Calculated properties

Compound; Symmetry; System; Theory; Remark; Result; experiment
Hg8STe7; Fmm2; neutral O interstitial, 32-atom cell, from the pure elements; PBEsol; -; formation energy -0.37 eV; -
Cu3GeO4; Pmn21, No. 31; (110) slab, 8.3 Å film; PBEsol; doubtful; surface formation energy 0.56 J/m^2; -
Zr3NbS8; R-3m, No. 166; neutral missing S atom (next to 1 Nb and 2 Zr), 24-atom cell; rVV10; doubtful: the cell, or its vacuum, may be too small for this result; "average outward relaxation of the first-neighbor shell around the defect 0.297 Å; max. displacement of host atoms 0.432 Å"; -
Cs2ZrO3 (caesium zirconate); Cmcm, No. 63; neutral missing Zr atom, 36-atom cell, from the pure elements; HSE06; doubtful: it includes the strain energy of another functional's geometry; formation energy 16.19 eV; -
Ba2CdAsBi; Cmc21, No. 36; (100) slab, 7.1 Å film; PBEsol; -; ionization potential (IP) 3.46 eV; -
Lu2Ge2O7 (lutetium digermanate); C2/m, No. 12; N dopant on an O site (site 3 of 3), 1 in 21; r²SCAN; -; substitution energy E_sub 4.99 eV; -
rhombohedral aluminium carbide; R-3m, No. 166; Bi dopant on an Al site (site 1 of 2), 1 in 28; TPSS; -; "theoretical maximum gap around the Fermi energy 1.218 eV; theoretical HOMO-LUMO gap 0.000 eV"; undoped Al4C3 (R-3m): band gap = 2.3 eV (single crystal, optical absorption)
IrAl3; Cmcm, No. 63; (001) slab, 12.7 Å film; r²SCAN; -; "average nearest-neighbour interatomic distance 2.548 Å; geometric slab thickness excluding atomic radii 12.06 Å; smallest interatomic separation 2.526 Å"; -
VCrRuGa; F-43m, No. 216; (110) slab, 6.3 Å film; SCAN+rVV10; doubtful; magnetic moment 0.56 μB per atom; -
Sc4AuGa3; P4/mmm, No. 123; neutral Au-on-Ga antisite defect (site 2 of 2), 32-atom cell; r²SCAN; -; "average outward relaxation of the first-neighbor shell around the defect -0.001 Å; max. displacement of host atoms 0.203 Å"; -
Rh2Sn3; P63/mmc, No. 194; (11-20) slab, 4.2 Å film; r²SCAN; -; "average nearest-neighbour interatomic distance 2.600 Å; geometric slab thickness excluding atomic radii 2.384 Å; smallest interatomic separation 2.598 Å"; -
Ba2Pt3CuGe4; C222; Ni substituting for Pt (4-fold site), 1 in 9; optB88-vdW; -; DOS within ~0.4 eV of E_F 0.518 states/eV per atom; -